First-principles data

* PtSe$_6$VZr (P3m1, no. 156): LDA magnetic moment per atom 0.13 Bohr magnetons per atom
* LiAcFeH6 (P3m1): DD-r²SCANH calculated lowest direct bandgap 2.502 eV
* Sb$_4$Se$_7$Si (P-3m1, no. 164): rev-vdW-DF2 calculated E$_g$ 0.00 eV
* AlB2-type TaB2 (P6/mmm), -0.5% uniaxial strain along [0001]: GGA-PBEsol average DOS within approximately ±0.2 eV of the Fermi level 0.321 states/eV per atom, Fermi-surface average of v$_F$ 8.969 10⁵ m/s, E$_{strained}$ − E$_{unstrained}$ 0.289 meV/atom, longitudinal stress in uniaxial tension (+) or compression (−) -1.802 GPa
* BS (Fmm2, no. 42), on the lattice of BSe: rev-vdW-DF2 reflectance (589 nm) 21.41 %, refractive index at 589 nm 2.722, optical extinction coefficient at a wavelength of 589 nm 0.000, refractive index at 193 nm 2.350, optical extinction coefficient at a wavelength of 193 nm 2.475
* SrCaY2O8 (Cm): LDA average DOS within approximately ±0.4 eV of the Fermi level 0.921 states/eV per atom
* CoPd$_2$PtSi$_5$ (P3m1, no. 156): r²SCAN+rVV10 calculated E$_g$ 0.00 eV
* Cs2RbTl3I6 (C2/m): HSE mean distance between the cesium site and the 6 closest atoms 3.838 Å
* Sn2CdBr6 (P-31m): r²SCAN+rVV10 m$_e$* 0.48 m_e
* Fe$_4$SSb$_4$Se$_3$ (P1, no. 1): HSE calculated lowest direct bandgap 1.504 eV
* PTa (I4$_1$md, no. 109): r²SCAN cell volume per atom 15.8 Å³/atom
* CsLa$_2$O$_4$Rb (P-6m2, no. 187), -3% uniaxial strain along [1-100]: GGA-PBEsol median optical excitation energy 8.348 eV, E$_{strained}$ − E$_{unstrained}$ 7.318 meV/atom, longitudinal stress in uniaxial tension (+) or compression (−) -3.822 GPa
* CuO$_4$S (I-4, no. 82): revTPSS (remark: doubtful: it includes the strain energy of another functional's geometry) ΔH$_f$ -0.97 eV atom⁻¹; vs measured: CuO4S (orthorhombic, Pnma): formation enthalpy -769.9 kJ/mol, or -1.33 eV/atom (298 K)
* LaN$_2$OTa (P4mm, no. 99): GGA-PBEsol ΔH$_f$ -2.06 eV atom⁻¹
* BrClFH3Si (Pnma): HISS calculated lowest direct bandgap 4.493 eV
* Y6Ru4ZnCd (P4/mmm), -2.25% uniaxial strain along [001]: r²SCAN average DOS within approximately ±0.4 eV of the Fermi level 0.602 states/eV per atom, longitudinal stress in uniaxial tension (+) or compression (−) -1.769 GPa
* Cd$_7$S$_5$SeTe (R3m, no. 160): MACE-MPA-0 (machine-learned potential) cell volume per atom 22.3 Å³/atom
* Te$_8$TiWZr$_2$ (C2/m, no. 12), -4.5% biaxial strain in the (100) plane: HSE average DOS within approximately ±0.4 eV of the Fermi level 0.397 states/eV per atom
* CdO$_7$Si$_2$Zr (C2, no. 5): optB86b-vdW (remark: doubtful: it includes the strain energy of another functional's geometry) ΔH$_f$ -2.85 eV atom⁻¹
* Cr$_3$Cu$_2$S$_8$V (R-3m, no. 166): GGA-PBEsol bulk modulus B$_0$ 105 GPa
* GeSi$_8$Sn$_3$ (Cm, no. 8): PET-OMat-S (machine-learned potential) Voigt–Reuss–Hill shear modulus 27.92 GPa, Young's modulus (Voigt–Reuss–Hill average) 71.51 GPa, ν$_H$ 0.281, empirical Vickers hardness estimate 4.216 GPa, v$_L$ (polycrystal) 5.121 km/s, transverse wave speed c$_T$ in a polycrystalline solid 2.828 km/s
* BaHgGe (P63/mmc): SCAN (remark: doubtful: it includes the strain energy of another functional's geometry) ΔH$_f$ -0.69 eV atom⁻¹
* As$_5$Ir$_5$Ta$_4$ (I-4, no. 82): MACE-MPA-0+D3(BJ) (machine-learned potential) cell volume per atom 18.8 Å³/atom
* Ba2ZnWO6 (Fm-3m): PET-OMAD-S+D3(BJ) (machine-learned potential) cell volume per atom 13.0 Å³/atom; vs measured: volume 13.37 Å³/atom (diffraction)
* GdLa$_6$Se$_8$ (Fm-3m, no. 225), -1.2% biaxial strain in the (001) plane: HSE magnetic moment per atom 0.49 Bohr magnetons per atom
* Si$_2$Y (Fm-3m, no. 225): LDA cell volume per atom 22.4 Å³/atom; vs measured: Si2Y (P6/mmm): volume 17.53 Å³/atom (diffraction)
* vacancy-ordered double perovskite Cl$_6$Cs$_2$Sn: PET-MAD-S 1.6 (machine-learned potential) ΔH$_f$ -1.81 eV atom⁻¹
* HfN$_4$VZr$_2$ (C2, no. 5): MACE-MPA-0 (machine-learned potential) bulk modulus B$_0$ 241 GPa
* lakargiite (CaO$_3$Zr): B3PW91 calculated lowest direct bandgap 5.963 eV
* MgRhRuZr (P-42m, no. 111): r²SCAN volumetric mass density 8.252 g/cm^3, mean NN distance 2.740 Å, a 6.389 Å, lattice parameter c 6.301 Å
* Co4Zn3Sn (I4/mmm): HSE average DOS within approximately ±0.2 eV of the Fermi level 0.280 states/eV per atom, Voigt–Reuss–Hill shear modulus 95.97 GPa, Young's modulus (Voigt–Reuss–Hill average) 243.0 GPa, C$_{11}$ 318.8 GPa, C$_{12}$ 72.36 GPa, C$_{13}$ 128.4 GPa
* C$_4$F$_6$I$_2$Te (C2/c, no. 15): r²SCAN+D3(BJ) m$_e$* 2.55 m_e